DFT results

Compound; Space group; measured; Method; Remark; Average volume per atom [Å3/atom]
germanium dioxide; I4/m, No. 87; GeO2 (P42/mnm): volume = 9.21 Å³/atom (diffraction); PET-OMat-S (machine-learned potential); -; 11.9
In3Co2Mn; P4/mmm, No. 123; -; HSEsol; doubtful; 17.0